crystal, symmetry, case, measured, functional, remark, result
TaAlPb2O6, "P4/mmm, No. 123", -, -, DFT (PBE), -, calculated E_gap 1.48 eV
YSb, "Immm, No. 71", -, YSb (Fm-3m): volume = 29.28 Å³/atom (diffraction), DFT (PBE), -, mean atomic volume 29.9 Å³/atom
ordered Sb2Se1.5Te1.5, "Pm, No. 6", "sheet, 2L", -, HSE06@PBE, -, calculated lowest direct band-gap energy E_dir 0.752 eV
shandite Sn2Ni3S2, -, -, -, DFT (PBE), doubtful: it includes the strain energy of another functional's geometry, ΔHf -0.36 eV atom⁻¹